Benchmark for FeNb3S6 (P6322)

Volume: calculated: r2SCAN 17.86 Å³/atom | expt.: 17.53 Å³/atom (diffraction)
Density: calculated: r2SCAN 4.9 g/cm³ | expt.: 4.98 g/cm³ (edgarite); 4.99 g/cm³ (X-ray)